Simulation summary

crystal & symmetry & case & experiment & method & remark & result \\
\hline
Sr2CaSb2 & P-3m1 & - & - & r2SCAN+rVV10 & without LO-TO splitting & highest Γ-point phonon frequency 147 cm⁻¹ \\
Mg2RuH4 & Cmcm & - & - & r2SCAN meta-GGA & - & root-mean-square displacement of Mg along one axis at 0 K 0.057 angstrom; root-mean-square displacement of Ru along one axis at 0 K 0.034 angstrom; root-mean-square displacement of H along one axis at 0 K 0.146 angstrom \\
Ba3YRhO6 & R-3c & at 600 K & - & r2SCAN meta-GGA & - & upper cut-off frequency enclosing 50% of the integrated spectral thermal conductivity κ(ω) 60 cm⁻¹; upper cut-off frequency enclosing 90% of the integrated spectral thermal conductivity κ(ω) 201 cm⁻¹ \\
ZnSc2Se4 spinel & - & 600 K & - & r2SCAN meta-GGA & - & κph 3.2 W m-1 K-1; isotopically pure κph 3.2 W m-1 K-1; lattice contribution to the thermal conductivity with 100 nm grains 2.1 W m-1 K-1; thermal diffusivity of the lattice 1.9 mm²/s; CV 1.72 MJ/(m³ K); heat-capacity-weighted anharmonic phonon linewidth as a percentage of frequency 3.3 \\
GaSnMoO6 & P4_2nm & - & - & r2SCAN+U & - & volume 11.1 Å³/atom \\
ordered Hf0.5Ti0.5O2 & P1 & - & - & r2SCAN meta-GGA & signs depend on the cell's orientation & second-harmonic generation coefficient d22 -3.83 pm/V; second-harmonic generation coefficient d23 -1.37 pm/V; second-harmonic generation coefficient d11 -1.08 pm/V; second-harmonic generation coefficient d13 -0.66 pm/V; second-harmonic generation coefficient d33 0.48 pm/V; second-harmonic generation coefficient d12 0.46 pm/V \\
NdTe & Fm-3m & - & volume 30.69 Å³/atom (diffraction) & r2SCAN+rVV10 & - & volume 31.7 Å³/atom \\
L12 Mn3Ir & - & 4f core orbital of iridium, reference: iridium, in space group 225 & - & r2SCAN meta-GGA & - & binding energy EB (EF = 0) 60.02 eV; chemical shift of the core level -0.78 eV; initial-state shift -0.98 eV; final-state part of the XPS binding energy shift 0.20 eV \\
TbIr3B2 & P6/mmm & - & - & r2SCAN + SOC & The undoped crystal's own electrons and holes change the coefficient by 10 μV/K or more up to 10²¹ per cm³ at 300 K, up to 10²¹ at 600 K and up to 10²¹ at 900 K, and the second set's often at heavier doping and lower temperature too. Those values, of which some even have their sign reversed, hang on the overlap, and on giving electrons and holes the same relaxation time. r2SCAN can close a real gap. In the DFT code and without spin-orbit coupling, HSE06 gives these bands no gap & Seebeck coefficient Sa of the undoped material at 300 K -1 μV K⁻¹; Seebeck coefficient Sa of the undoped material at 600 K -6 μV K⁻¹; Seebeck coefficient Sa of the undoped material at 900 K -14 μV K⁻¹; intrinsic c-axis thermopower at 300 K -16 μV K⁻¹; intrinsic c-axis thermopower at 600 K -29 μV K⁻¹; intrinsic c-axis thermopower at 900 K -36 μV K⁻¹ \\
Sr2Pd4Ga3Al & P-4m2 & - & - & r2SCAN meta-GGA & - & ρ(300 K) 29.0 uOhm cm \\
Sr2Pd3CuGe4 & P-4m2 & - & - & r2SCAN meta-GGA & - & ħΩ_p 4.9 eV; rms Fermi velocity 0.60 ×10⁶ m/s; sum of the spin-up and spin-down DOS at the Fermi energy 0.50 per eV per atom; electron-phonon interaction constant λel-ph 0.68; electron-phonon coupling parameter for transport 0.72; median phonon energy weighted by α_tr²F(ω)/ω 8.7 meV \\
orthorhombic Sm2TiO5 & - & 300 K & - & r2SCAN meta-GGA & - & κph ∥ a 5.3 W m-1 K-1; phonon thermal conductivity along b 9.8 W m-1 K-1; κL along c 5.3 W m-1 K-1 \\
ordered MgTe0.5Se0.5 & I-42d & 300 K & - & r2SCAN+rVV10 & - & κph 10 W m-1 K-1; isotopically pure κph 10 W m-1 K-1; lattice contribution to the thermal conductivity with 100 nm grains 4.7 W m-1 K-1; thermal diffusivity of the lattice 7.7 mm²/s; CV 1.30 MJ/(m³ K); heat-capacity-weighted anharmonic phonon linewidth as a percentage of frequency 0.73 \\
Sn2O(SO4) & P-42_1c & - & - & r2SCAN meta-GGA & - & max. thickness-shear k² 0.9 %; thin-film piezo coefficient e31f (max.) 0.18 C/m²; maximum harvesting FOM (e31,f)²/(ε_0ε_r) 0.22 GPa \\
Ag2HgGeS4 & I-42m & - & - & r2SCAN meta-GGA & - & max. thickness-shear k² 5.5 %; thin-film piezo coefficient e31f (max.) 0.46 C/m²; maximum harvesting FOM (e31,f)²/(ε_0ε_r) 1.7 GPa \\
RbClO4 & Pnma & - & - & r2SCAN meta-GGA & - & rms displacement of Rb along the a axis at 298 K 0.164 angstrom; RMS atomic displacement (Rb, b axis, 298 K) 0.201 angstrom; root-mean-square displacement of rubidium along the c axis at 298 K 0.168 angstrom; rms displacement of Cl along the a axis at 298 K 0.160 angstrom; RMS atomic displacement (Cl, b axis, 298 K) 0.178 angstrom; root-mean-square displacement of chlorine along the c axis at 298 K 0.153 angstrom \\